According to r2SCAN+rVV10, Rb4AuS (P4/nmm, No. 129) has a density of 2.76 g/cm³, an energy above competing phases of 157 meV/atom, a cohesive energy of 2.25 eV/atom and a states at Fermi level of 0.49 per eV per atom.
At the r2SCAN+U level, cesium pentatitanate (C2/m, No. 12) shows an energy of formation of -3.1 eV per atom.
According to r²SCAN, Zr7Ir2Te2 (Imm2, No. 44) (non-spin-polarized) has an energy of formation of -0.8 eV per atom.
At the HSEsol level, Cu16Zn7CrSn8S32 (C2, No. 5) shows a theoretical band gap of 1.3 eV.
According to vdW-DF3-opt2, MgBe2Te3 (Cc, No. 9) has a volume of 26 Å³ per atom.
According to r²SCAN, La4Au (I4/m) has a mean energy of a set of vacancies of 0.76 eV.
According to r²SCAN, MgNiSnO4 (P4122, No. 91) has a density of 5.52 g/cm³, an energy above competing phases of 10 meV/atom and a cohesive energy of 4.96 eV/atom.
According to r²SCAN, Au3HfTe4 (P-43m, No. 215) has a density of 8.76 g/cm³, an energy above competing phases of 37 meV/atom, a cohesive energy of 3.60 eV/atom and a states at Fermi level of 0.54 per eV per atom.
According to r²SCAN, Nd5Ni2Bi (I4/mcm, No. 140) (remark: 4f moments left out) has a net moment of 0.0 μB per atom.
At the HSE06, as a correction to r2SCAN+rVV10 level, olivine lithium nickel phosphate (010) (remark: about 0.8 eV less on a face of like energy) shows an ionisation energy by HSE06 of 7.58 eV and an electron affinity by HSE06 at the most stable face of 2.00 eV.
At the r²SCAN level, a neutral Ca vacancy in CaIrZn3 (Cmcm) (Ca-rich) shows a defect formation energy of 1.6 eV.
At the r²SCAN level, SrGaSiH (11-20) (P3m1, No. 156) shows a surface energy of 0.9 J/m².
At the r2SCANh level, Zn16Hf7RuO32 (C2/m, No. 12) shows a theoretical band gap of 2.0 eV.
According to r2SCAN+rVV10, Ca2CuAg (Amm2, No. 38) has a bulk modulus of 41 GPa.
According to r²SCAN, zinc-blende ZnS has a shear modulus of 36 GPa and a Young's modulus of 93 GPa. Experimentally, it has a shear modulus of 30.9 GPa (isotropic average of measured elastic constants) and a Young's modulus of 74.5 GPa (Cleartran).
At the r²SCAN level, Y3Cu7Si4 (20-1) (C2/m, No. 12) shows an adsorption energy of F by r2SCAN of -3.08 eV.
At the r²SCAN level, LuRhSn (P-62m, No. 189) shows a shear modulus of 50 GPa and a Young's modulus of 131 GPa.
At the the study of a defect (r2SCAN+rVV10, against HSE06's band edges) level, interstitial Zn in CuCd2GaSe4 (I-42m) shows a defect's formation energy in mid-gap, under the growth that favours it of 1.76 eV and an interstitial's formation energy in mid-gap, from its element of 0.91 eV.
According to r2SCAN+rVV10, Pa2VS6 (C2/m, No. 12) (elements: metals) has an energy of the cheapest swap of two unlike atoms of 1.94 eV.
According to r²SCAN, WRu6Al5 (Cmmm, No. 65) has a theoretical band gap of 0.0 eV.
At the r²SCAN level, HfNi15Ge4 (115) (P4/mmm, No. 123) shows an adsorption energy of H2O by r2SCAN of -1.04 eV, an adsorption energy of NH3 by r2SCAN of -1.28 eV and an adsorption energy of H2O less that of NH3 by r2SCAN of 0.238 eV.
At the r2SCAN+U level, AgFeV2O7 (P-1, No. 2) shows an energy of a vacancy of O in a face of 2.22 eV.
At the r²SCAN level, CdZnTe2 (I-42d, No. 122) shows a density of 5.64 g/cm³, an energy above competing phases of 4 meV/atom and a cohesive energy of 2.33 eV/atom.
According to HSE, Gd2ZrO5 (C2/c, No. 15) has a volume of 14 Å³ per atom.